Simulation summary

Within GGA-PBEsol, Ba$_2$SnPbO$_6$ (P4/mmm, No. 123) (-3% biaxial strain in (100), no Poisson relaxation) (remark: doubtful) is found to have a density of states within about 0.2 eV of the Fermi level of 0.011 states/eV per atom.
SrRuO$_3$ (Imma, No. 74) was studied in GGA-PBE, where its density of states within about 0.2 eV of the Fermi level equals 0.414 states/eV per atom, its spin polarisation near the Fermi level equals -37.04 % and its largest spin moment on one atom equals 1.308 μB. Measurements on SrRuO3 (Pnma) find an ordered moment of 1.4 μB (for Ru, neutron powder diffraction).
Within GGA-PBE, YVO$_3$ (Imma, No. 74) (+1% axial strain in the [010] direction) is found to have a density of states within about 0.2 eV of the Fermi level of 0.523 states/eV per atom, a spin polarisation near the Fermi level of 99.98 % and a largest spin moment on one atom of 1.772 μB. As measured, unstrained YVO3 (phase not stated) has an ordered moment of 1 μB (for V, C-type phase between 77 and 116 K, noncollinear, neutron scattering).
Within GGA-PBEsol, TaCd$_3$ (Pm-3m, No. 221) is found to have a density of states within about 0.2 eV of the Fermi level of 0.352 states/eV per atom and a mean Fermi velocity of 5.499 10⁵ m/s.
MoAg (Cmmm, No. 65) (under biaxial strain of +1.6% in the (001) plane) was studied in TPSS, where its density of states within about 0.2 eV of the Fermi level equals 0.786 states/eV per atom, its mean Fermi velocity equals 5.287 10⁵ m/s, its energy relative to the unstrained cell equals 8.712 meV/atom and its mean in-plane stress, positive in tension equals 5.271 GPa.
PtPdSi$_2$ (P4/mmm, No. 123) was studied in DFT-LDA, where its density of states within about 0.2 eV of the Fermi level equals 0.376 states/eV per atom and its mean Fermi velocity equals 8.038 10⁵ m/s.
Co$_3$AlC (Pm-3m, No. 221) (at the lattice parameters of Co$_3$SnC) was studied in GGA-PBE, where its density of states within about 0.2 eV of the Fermi level equals 0.842 states/eV per atom, its spin polarisation near the Fermi level equals 3.79 % and its largest spin moment on one atom equals 0.739 μB.
Ce$_2$CuS$_4$ (I4/mmm, No. 139) was studied in GGA-PBEsol (remark: doubtful), where its density of states within about 0.2 eV of the Fermi level equals 1.840 states/eV per atom.